triclinic Na₄CuMn₅O₁₀ (P1̄); r2SCAN; maximum magnetic moment on an individual atom: 3.30 Bohr magnetons; magnetic energy difference ΔE = E_other − E_FM (lowest-energy other order): -68 meV per magnetic atom
cubic K₁₁Sb₄ (Pm3̄m); r2SCAN; volumetric mass density: 2.53 g/cc; signed distance to the hull of all other phases (positive above): 41 meV atom⁻¹; atomization energy per atom: 1.82 eV atom⁻¹; DOS(E_F): 0.98 per eV per atom
rhombohedral VBN₂ (R3m); r2SCAN; volumetric mass density: 5.05 g/cc; signed distance to the hull of all other phases (positive above): 432 meV atom⁻¹; atomization energy per atom: 6.05 eV atom⁻¹
monoclinic chromium(III) vanadate (Cc); r2SCAN+rVV10; enthalpy of formation: -2.51 eV atom⁻¹
tetragonal Cs₂NiI₄ (P4/mmm); HSE06; calculated direct gap E_g^dir: 2.52 eV
monoclinic AgHgBr₃ (Cm); r2SCAN+rVV10; volumetric mass density: 6.34 g/cc; signed distance to the hull of all other phases (positive above): 40 meV atom⁻¹; atomization energy per atom: 2.13 eV atom⁻¹
CdNiF5 (P-1); r2SCAN+U; enthalpy of formation: -2.11 eV atom⁻¹
orthorhombic Cs₄Na₂Se₃ (Cmcm); PBE; enthalpy of formation: -1.01 eV atom⁻¹
hexagonal Sr₃PtCu₂As₃ (P6̄2m); r2SCAN+rVV10; enthalpy of formation: -1.00 eV atom⁻¹
pyrite-type palladium diantimonide; a Pourbaix diagram (r2SCAN, with tabulated energies of ions and oxides); fraction of non-O, non-H atoms dissolved or released as gas at pH 1 and 0.8 V: 0.0 %; PBR based on oxygen-containing solid products (pH 1, 0.8 V): 1.5; aqueous decomposition free energy ΔG_pbx at 0.8 V and pH 1: 1.28 eV atom⁻¹
tetragonal V₅C₂N₃ (I4/mmm); r2SCAN; bulk modulus K: 291 GPa
tetragonal MoN₂Cl₄ (I4/m); r2SCAN+U+rVV10; maximum magnetic moment on an individual atom: 1.06 Bohr magnetons; saturation magnetic polarisation J_s: 0.00 T; magnetic energy difference ΔE = E_other − E_FM (lowest-energy other order): -9 meV per magnetic atom
rhombohedral Ti₂Ni₃Sn₂ (R3m); r2SCAN; enthalpy of formation: -0.46 eV atom⁻¹
BaSe3 (P-421m); r2SCAN; enthalpy of formation: -1.24 eV atom⁻¹
AgAuBr3Cl (Cc); r2SCAN+rVV10; average volume per atom: 25.7 Å3/atom
hexagonal Hf₂Fe₃Co₃B₄ (P6/mmm), no spin; r2SCAN; volumetric mass density: 10.20 g/cc; atomization energy per atom: 5.82 eV atom⁻¹; DOS(E_F): 0.86 per eV per atom
triclinic CoMnTi₂O₆ (P1); r2SCAN+U; magnetization M: 0.20 μB/atom
orthorhombic Zn₂SnS₄ (Imma); r2SCAN+rVV10; volumetric mass density: 4.53 g/cc; signed distance to the hull of all other phases (positive above): 81 meV atom⁻¹; atomization energy per atom: 3.43 eV atom⁻¹
orthorhombic Y(OH)₂F (Pmmn); r2SCAN+rVV10; average volume per atom: 9.8 Å3/atom
tetragonal sodium monoxide (P4/nmm); r2SCAN; average volume per atom: 13.6 Å3/atom [lab value: Na2O (Fm-3m): volume 14.25 Å³/atom (diffraction)]
monoclinic FeOsCl₈ (P2/c); r2SCAN+U+rVV10; enthalpy of formation: -0.72 eV atom⁻¹
hexagonal LaHSe (P6̄m2); r2SCAN; volumetric mass density: 6.06 g/cc; signed distance to the hull of all other phases (positive above): 19 meV atom⁻¹; atomization energy per atom: 4.67 eV atom⁻¹
tetragonal KPt₃In₄ (P4/mmm); r2SCAN; average volume per atom: 22.9 Å3/atom
vacancy-ordered double perovskite cesium hexaiodoplatinate(IV); rev-vdW-DF2; magnetization M: 0.00 μB/atom